La3NPSb [P21/m], (001) surface, 9.2 Å film; AM05 (remark: doubtful: it includes the strain energy of another functional's geometry); E_surf 0.69 J/m2
SrZn2 [P6/mmm]; r²SCAN; unit-cell edge length a 4.491 angstrom; unit cell dimension c 4.304 angstrom
CdSnZn2O4 [Pm], neutral Zn-on-Sn antisite, 32-atom cell; r2SCAN+D3(BJ)-ATM (remark: doubtful: a label or description may not fit the structure that was computed); calculated largest eigenvalue gap in the neighborhood of the Fermi level 1.740 eV; calculated energy separation between the highest filled and lowest empty states 1.740 eV
Ti6CuTeSe [P-6]; SevenNet-0 (machine-learned potential); isotropic aggregate V_S 2.143 km s⁻¹; elastic-constant Debye temperature T_D 280.1 K
Hf3TiPd2 [P4mm]; PBEsol; electronic density of states near the Fermi level (within about 0.4 eV) 0.686 states/eV per atom
LaScO3 [P-6m2], neutral La monovacancy, 45-atom cell; r²SCAN; average outward displacement of the defect's nearest neighbors 0.147 angstrom; maximum host-atom displacement 0.619 angstrom
Ni3Cu [C2/m], neutral Ni vacancy (next to 4 Cu and 8 Ni), 36-atom cell, Cu-rich; r²SCAN; E_form 1.44 eV
SiGe [P1], neutral Si monovacancy (site 1 of 7), 28-atom cell; LDA (remark: doubtful: a label or description may not fit the structure that was computed); calculated energy separation between the highest filled and lowest empty states 0.000 eV
Tl2HSBr [P21/m]; r²SCAN; E_form -0.62 eV atom⁻¹
SnSCNF [Pnma], neutral Sn monovacancy, 40-atom cell, from the pure elements; r2SCAN+rVV10 (remark: doubtful: it includes the strain energy of another functional's geometry); E_form 3.73 eV
Ta2NbWS8 [Pmm2], neutral W-on-Ta antisite defect (site 1 of 2), 24-atom cell; optB88-vdW; electronic density of states near the Fermi level (within about 0.4 eV) 0.526 states/eV per atom
Ag2Zn2Sn [P4/mbm]; BEEF-vdW; electronic density of states near the Fermi level (within about 0.4 eV) 0.304 states/eV per atom
Nb2WMoC4 (11-20) [P3m1], 4.4 Å film; HSE06 (remark: doubtful: it includes the strain energy of another functional's geometry); E_surf 3.23 J/m2
Zr2PdAl3 (10-10) [P63/mmc], 4.6 Å film; r²SCAN; electronic density of states near the Fermi level (within about 0.2 eV) 0.963 states/eV per atom
Ni3Si4 (001) [C2/m], 17.9 Å film; PBEsol; workfunction 4.50 eV
Ag4Zn2Ga5 (001) [C2/m], 12.6 Å film; PBEsol; E_surf 1.01 J/m2
CoNiCu6 (11-20) [P3m1], 3.7 Å film; HSE06; workfunction 4.19 eV
perovskite CdSnO3 (100), 11.2 Å film; PBEsol; calculated energy gap 0.93 eV [measured: bulk CdSnO3 (Pnma): band gap 3.0 eV (powder)]
SrYCuS3 [P21/m]; r²SCAN (remark: doubtful); hole eff. mass (directional harmonic avg.) 1.152 m_0
Sc4SbP2S [Cmmm]; r²SCAN; average volume per atom 20.1 Å³/atom
BiSF, sheet; HSE06; calculated largest eigenvalue gap in the neighborhood of the Fermi level 2.782 eV; calculated energy separation between the highest filled and lowest empty states 2.782 eV
La6AuAg2 (10-11) [P-3m1], 8.5 Å film; LDA (remark: doubtful: it includes the strain energy of another functional's geometry); E_surf 0.94 J/m2
Ba2Mg17 [R-3m], K substituting for Ba, 1 in 4; AM05 (remark: doubtful: it includes the strain energy of another functional's geometry); substitutional energy 1.45 eV
HfZrCN [I-4m2], B substituting for C, 1 in 8; mBEEF (remark: doubtful: it includes the strain energy of another functional's geometry); substitutional energy 0.88 eV